Nb4CoP (P4/mcc): calculated and measured properties

Volume. Experiment gives 15.58 Å³/atom (diffraction). Calculations give 15.73 Å³/atom with DFT (PBE), 15.79 Å³/atom with MACE-MPA-0 (machine-learned potential), 15.86 Å³/atom with PET-OMat-S (machine-learned potential), 15.61 Å³/atom with r2SCAN meta-GGA, 15.88 Å³/atom with optB88-vdW, 15.22 Å³/atom with DFT (PBEsol) and 15.5 Å³/atom with r2SCAN+rVV10.